Relaxed structures from a DFT study of interstitial Pt in GeAsSe (Pnna)

They can include metastable forms and reference structures, such as a clean host or a free molecule. Learned potentials proposed many of the starting structures, and made any amorphous part.

A periodic cell (As16Ge16PtSe16, charge +5, net moment 1 μB), relaxed in DD-RSH-CAM:
49
Lattice="10.1717 0 0 0 10.1885 0 0 0 11.9088" pbc="T T T"
As 9.056 4.981 0.23
Pt 0.444 3.225 0.903
Se 7.216 1.466 1.328
As 7.267 6.816 1.315
Se 2.231 1.47 1.392
Se 0.558 8.467 1.416
As 3.065 5.918 1.512
As 4.731 4.089 1.573
Se 5.447 8.528 1.627
Ge 9.016 2.356 2.556
Ge 1.283 4.697 2.717
Ge 8.977 7.749 2.811
Ge 6.441 0.023 3.042
Ge 6.342 5.236 3.015
Ge 1.33 10.078 2.96
Ge 3.643 2.494 3.09
Ge 3.982 7.451 3.269
Se 7.963 3.894 4.137
Se 10.008 6.002 4.134
As 9.828 0.93 4.41
As 8.167 9.301 4.52
As 4.692 0.853 4.566
Se 2.084 3.477 4.557
As 2.966 9.252 4.588
Se 5.43 6.438 4.817
Se 9.915 3.422 7.238
Se 7.954 6.733 7.227
Se 4.83 3.504 7.627
Se 2.643 6.373 7.631
As 2.253 0.882 7.718
As 7.298 0.907 7.692
As 0.509 9.327 7.701
As 5.532 9.364 7.691
Ge 8.934 5.086 8.518
Ge 1.03 2.537 9.032
Ge 6.661 7.653 9.022
Ge 3.868 5.032 9.126
Ge 1.597 7.765 9.219
Ge 6.166 2.409 9.251
Ge 8.958 10.146 9.257
Ge 3.894 0.007 9.351
As 7.361 4.366 10.28
As 0.339 5.826 10.26
Se 9.617 1.804 10.649
As 2.03 4.115 10.628
As 5.564 6.075 10.585
Se 8.146 8.489 10.683
Se 3.125 8.508 10.832
Se 4.696 1.606 10.9

A periodic cell (As16Ge16PtSe16, charge +6), relaxed in DD-RSH-CAM with forces of up to 0.12 eV/Å left:
49
Lattice="10.1717 0 0 0 10.1885 0 0 0 11.9088" pbc="T T T"
As 9.066 4.965 0.201
Pt 0.474 3.175 0.819
As 7.204 6.867 1.27
Se 2.252 1.409 1.376
Se 7.126 1.58 1.458
As 3.097 5.934 1.524
Se 0.618 8.351 1.537
As 4.743 4.066 1.581
Se 5.423 8.577 1.645
Ge 9.1 2.298 2.491
Ge 1.331 4.613 2.616
Ge 8.883 7.8 2.777
Ge 6.304 5.315 2.991
Ge 1.346 10.065 3.003
Ge 6.415 0.033 3.115
Ge 3.635 2.464 3.094
Ge 3.983 7.468 3.305
Se 8.178 4.132 4.05
Se 9.832 5.83 4.025
As 9.829 0.938 4.426
Se 2.054 3.468 4.532
As 4.668 0.863 4.63
As 2.963 9.248 4.65
As 8.168 9.307 4.561
Se 5.456 6.471 4.845
Se 9.899 3.415 7.221
Se 7.977 6.77 7.233
Se 4.826 3.487 7.622
Se 2.628 6.348 7.633
As 2.259 0.874 7.724
As 7.308 0.899 7.705
As 0.517 9.319 7.706
As 5.53 9.367 7.705
Ge 8.934 5.092 8.499
Ge 1.022 2.535 9.01
Ge 6.663 7.66 9.031
Ge 3.881 5.025 9.113
Ge 1.604 7.758 9.221
Ge 6.17 2.407 9.251
Ge 8.972 10.129 9.266
Ge 3.895 0.009 9.369
As 0.34 5.821 10.243
As 7.364 4.369 10.26
Se 9.579 1.843 10.629
As 2.018 4.102 10.615
As 5.562 6.072 10.578
Se 8.158 8.48 10.698
Se 3.125 8.498 10.84
Se 4.707 1.611 10.909

A periodic cell (As16Ge16PtSe16, charge -4), relaxed in DD-RSH-CAM with forces of up to 0.10 eV/Å left:
49
Lattice="10.1717 0 0 0 10.1885 0 0 0 11.9088" pbc="T T T"
Pt 1.315 6.051 0.229
Se 6.539 2.274 0.759
As 9.966 4.514 1.432
Se 5.614 8.788 1.421
As 4.569 4.157 1.496
As 8.106 6.077 1.535
Se 1.92 1.585 1.716
Se 0.246 8.756 1.729
As 2.885 5.946 2.023
Ge 8.373 1.942 2.299
Ge 6.419 4.949 2.933
Ge 6.638 0.15 2.994
Ge 4.184 7.785 2.994
Ge 3.584 2.546 3.098
Ge 8.996 7.601 3.234
Ge 1.15 0.026 3.351
Ge 1.145 5.032 3.443
Se 7.452 3.295 4.239
As 4.809 0.946 4.503
Se 5.503 6.503 4.517
As 3.143 9.334 4.581
Se 2.243 3.49 4.847
As 7.81 9.022 4.795
Se 0.217 6.61 4.89
As 9.551 0.608 5.011
As 0.46 9.466 7.01
As 2.278 0.95 7.106
Se 9.665 3.421 7.105
Se 7.943 6.641 7.203
Se 4.987 3.66 7.293
Se 3.108 6.87 7.337
As 7.15 0.948 7.53
As 5.532 9.315 7.477
Ge 1.15 2.526 8.554
Ge 8.736 4.955 8.68
Ge 9.036 0.005 8.784
Ge 3.939 5.2 8.756
Ge 6.65 7.641 8.922
Ge 3.585 9.95 8.911
Ge 6.051 2.504 9.091
Ge 1.683 7.99 9.05
As 0.518 5.869 9.85
As 2.179 4.123 10.083
Se 10.066 1.49 10.311
Se 4.352 1.499 10.39
As 5.578 5.976 10.445
Se 8.315 8.579 10.362
As 7.272 4.134 10.53
Se 2.868 7.7 11.126

A periodic cell (As16Ge16PtSe16), relaxed in HSE06:
49
Lattice="10.1717 0 0 0 10.1885 0 0 0 11.9088" pbc="T T T"
Pt 1.186 6.907 0.426
Se 7.267 1.638 1.332
Se 5.503 8.614 1.32
Se 0.058 8.872 1.265
Se 2.147 1.651 1.37
As 4.686 4.225 1.594
As 9.85 4.286 1.6
As 8.076 5.965 1.563
As 2.95 5.968 1.736
Ge 1.254 0.04 2.834
Ge 6.359 0.049 2.806
Ge 3.562 2.582 3.027
Ge 8.697 2.586 2.979
Ge 4.122 7.678 2.999
Ge 9.059 7.691 2.999
Ge 6.387 5.101 3.148
Ge 1.267 5.109 3.276
As 4.668 0.885 4.4
As 9.75 0.91 4.429
As 2.938 9.305 4.384
As 7.981 9.353 4.443
Se 7.268 3.511 4.636
Se 5.54 6.725 4.637
Se 0.402 6.834 4.611
Se 2.175 3.495 4.73
Se 4.813 3.449 7.237
Se 2.979 6.649 7.156
Se 9.758 3.472 7.276
Se 8.038 6.663 7.29
As 2.163 0.824 7.444
As 0.408 9.276 7.438
As 7.275 0.882 7.518
As 5.532 9.326 7.46
Ge 3.85 5.05 8.654
Ge 8.874 5.055 8.786
Ge 1.569 7.606 8.795
Ge 1.065 2.484 8.859
Ge 6.59 7.639 8.891
Ge 6.154 2.519 8.963
Ge 8.937 10.141 9.081
Ge 3.832 10.153 9.052
As 2.2 4.147 10.239
As 0.539 5.916 10.228
As 5.452 5.97 10.275
As 7.186 4.244 10.382
Se 9.842 1.56 10.545
Se 2.926 8.525 10.512
Se 4.682 1.569 10.559
Se 7.978 8.586 10.558

A periodic cell (As16Ge16PtSe16), relaxed in DD-RSH-CAM:
49
Lattice="10.1717 0 0 0 10.1885 0 0 0 11.9088" pbc="T T T"
Pt 1.19 6.92 0.427
Se 7.265 1.637 1.335
Se 5.505 8.612 1.32
Se 0.057 8.881 1.27
Se 2.148 1.652 1.371
As 4.691 4.22 1.591
As 9.846 4.274 1.6
As 8.077 5.962 1.56
As 2.957 5.964 1.721
Ge 1.251 0.044 2.837
Ge 6.359 0.046 2.81
Ge 3.563 2.58 3.031
Ge 8.692 2.583 2.987
Ge 4.122 7.673 2.998
Ge 9.062 7.692 2.997
Ge 6.387 5.101 3.152
Ge 1.271 5.108 3.269
As 4.667 0.88 4.41
As 9.748 0.909 4.442
As 2.934 9.299 4.39
As 7.98 9.348 4.454
Se 7.268 3.514 4.644
Se 5.54 6.725 4.64
Se 0.406 6.832 4.608
Se 2.176 3.499 4.731
Se 4.81 3.449 7.235
Se 2.977 6.647 7.152
Se 9.753 3.468 7.27
Se 8.038 6.665 7.284
As 2.162 0.828 7.437
As 0.408 9.276 7.433
As 7.278 0.887 7.511
As 5.535 9.327 7.451
Ge 3.849 5.051 8.653
Ge 8.876 5.056 8.779
Ge 1.57 7.604 8.794
Ge 1.06 2.486 8.858
Ge 6.592 7.64 8.889
Ge 6.153 2.521 8.963
Ge 3.835 10.157 9.046
Ge 8.936 10.141 9.081
As 2.196 4.149 10.244
As 0.533 5.918 10.232
As 5.452 5.972 10.279
As 7.19 4.246 10.385
Se 9.84 1.56 10.547
Se 2.935 8.527 10.503
Se 4.681 1.57 10.559
Se 7.976 8.588 10.561
